compound & symmetry & case & experiment & method & remark & result \\
\hline
BaGeF6 & R-3m & - & - & PBEsol & - & theoretical bandgap energy 5.8 eV \\
wurtzite ZnSe & P63mc & - & ZnSe (F-43m): thermal conductivity = 19 W/(m K) (300 K), thermal conductivity = 18 W/(m K) (polycrystal, CVD), thermal conductivity = 17.68 W/(m K) (295 K, photopyroelectric diffusivity and effusivity) & PET-OMat-S (machine-learned potential) & - & mean κ$_{lat}$ (T = 300 K) 13.63 W/m·K; lattice contribution to the thermal conductivity normal to the c axis at 300 K 13.42 W/m·K; κ$_{ph}$ ∥ c at 300 K 14.06 W/m·K; isotropic average of the lattice thermal conductivity tensor at 300 K in the absence of isotopic disorder 14.31 W/m·K \\
AgAl3 & P4/mmm & - & - & PBEsol & doubtful & mean carrier speed at the Fermi energy 9.437 10⁵ m/s \\
AgCuIn$_2$ & P$\bar{3}$m1 & - & - & PBEsol & without LO-TO splitting & highest optical phonon frequency at Γ 203 1/cm \\
AlBN$_2$ & R3m & -1.6% biaxial strain parallel to (0001) & - & optB88-vdW & - & mean atomic volume 8 A^3/atom \\
zinc-blende ZnS & - & - & volume = 20.51 Å³/atom (diffraction) & r2SCAN & - & mean atomic volume 20 A^3/atom \\
zinc-blende BeS & F-43m & - & - & HSEsol & - & theoretical smallest direct gap 6.791 eV \\
CsCl-type YCu & - & - & - & PBE & - & mean atomic volume 21 A^3/atom \\
CaBe$_2$P$_2$ & P$\bar{3}$m1 & - & - & PBEsol & - & mean atomic volume 16 A^3/atom \\
AlB$_3$N$_4$ & P$\bar{4}$3m & - & - & vdW-DF & - & electron effective mass m* 0.42 m_e \\
B2 ScCd & Pm$\bar{3}$m & - & - & r2SCAN & - & electron-phonon interaction constant lambda 0.245; mean free path of electrons at 300 K 6.745 nm \\
RuRh & P$\bar{3}$m1 & - & - & r2SCAN & - & in-plane ρ$_0$ × λ (⊥ c) 4.427 10⁻¹⁶ Ω m²; (ρλ)_c 6.416 10⁻¹⁶ Ω m² \\